First-principles data

Ir2AgCuAl12 (P3m1), at 20 GPa by r²SCAN → atomic volume 13.8 Å3/atom
Sb2Ga2PAs3 (Pm) by GGA-PBEsol (remark: without LO-TO splitting) → ω_max(Γ) 368 cm^-1
NaAgI2O6 (Pc) by GGA-PBEsol → atomic volume 16.5 Å3/atom
SrGe2 (P6/mmm) by PET-OMat-S (machine-learned potential) → atomic volume 26.5 Å3/atom [experimental value: SrGe2 (P-3m1): volume 25.11 Å³/atom (diffraction)]